Calculated properties

GaP with 10% GaAs, doped with 10^18.7 cm⁻³ Be, grown at 1000 °C with anion share 0.6 by HSE (33% exact exchange) defect energies in mass action → log₁₀ of the hole density in cm⁻³ 18.70, supersaturation of the dopant -0.293 eV
BPbRh3 (space group #221), compare: mixture by RPBE → RPBE equilibrium volume 15.02 Å3/atom, energy of formation E_f at the RPBE level -0.190 eV/atom
sodium orthothioborate (space group #15) by r2SCAN meta-GGA → computed minimum direct energy gap 3.06 eV
dithorium trisulfide(110) slab (space group #62) by DFT (PBE) → E_vac − EF 3.86 eV
thorium disilicide (space group #141), interstitial H (H_i) by r2SCAN meta-GGA → binding energy Eb of one inserted H atom -0.42 eV, ΔV on adding one H atom 0.2 Å³, Δμ_tot of the cell upon incorporation of a single H atom 0.00 Bohr magnetons
CaLuPd2 (space group #123) by r2SCAN meta-GGA → ΔEf -0.83 eV/atom
AlPt(010) slab (space group #63) by DFT (PBE) → surface energy 0.46 J/m^2
GaMg2O6Sb (space group #146) by r2SCAN+rVV10 → computed energy band gap 3.48 eV
stannous telluride (space group #62) by r2SCAN+rVV10 → net magnetic moment μ 0.00 μB per atom
TlCl3 (space group R-3c) by r2SCAN+rVV10 → calculated density 5.02 g/cm³, energy relative to competing phases 42 meV/atom, E_coh per atom 2.47 eV/atom; vs experiment: TlCl3 (C2/m): density 4.7 g/cm³ (298 K), cohesive energy 2.23 eV per atom (heats of formation)
cristobalite-like germanium(IV) selenide (space group #122) by r2SCAN+rVV10 → net magnetic moment μ 0.00 μB per atom
Y4Ni4I (space group Immm) by r2SCAN+rVV10 → atomic volume 21.1 Å3/atom
WS2 grown at 900 °C (anion share 0) with Nb at a doping level of 10^18.4 cm⁻³ by VASP (PBEsol with hybrid band edges) → log₁₀ of the hole density in cm⁻³ 17.27, supersaturation of the dopant -0.590 eV
NaLi3I4 (space group Pm-3m) by HSE06 hybrid DFT → computed energy band gap 5.04 eV
solute In in host Ag (T = 445 °C, −0.5 GPa applied) by PBEsol barriers and modes in the five-frequency model (remark: positive pressure is hydrostatic tension) → log₁₀ solute diffusivity (cm²/s) -13.77
Zr2ReTc (space group Fm-3m) by r2SCAN+rVV10 → ΔEf -0.31 eV/atom
CoFeLaSi2 (space group #119) by r2SCAN meta-GGA → ΔEf -0.55 eV/atom
AcAlNi(10-10) slab (space group #189), no spin by r2SCAN meta-GGA (remark: perhaps lowered by a distortion) → surface energy 0.95 J/m^2
rubidium hexafluorozirconate (space group #164) by r2SCAN meta-GGA → atomic volume 17.2 Å3/atom; vs experiment: volume 17.60 Å³/atom (diffraction)
Ni3Sb2Se2(0001) slab (space group #164), no spin by r2SCAN meta-GGA → surface energy 0.12 J/m^2
Rh3Si2Th(20-21) slab (space group #191) by r2SCAN+rVV10 → surface energy 1.92 J/m^2
beryllium-doped GaAs containing 50 mol% GaP, with a dopant concentration of 10^18.3 cm⁻³, after growth in 10^−1 bar of hydrogen at 800 °C and anion share 0.6 followed by annealing at 550 °C by VASP (PBEsol) → log₁₀ of the hole density in cm⁻³ 18.23, base-10 logarithm of the compensating charge per cubic centimeter 13.64, supersaturation of the dopant -0.836 eV
NaYMgCl6 (space group C2) by r2SCAN+rVV10 → ΔEf -2.40 eV/atom
LaSnZr (space group #129) by DFT (PBE) → calculated density 6.62 g/cm³, energy relative to competing phases 15 meV/atom, E_coh per atom 5.09 eV/atom, total DOS at the Fermi energy 1.34 per eV per atom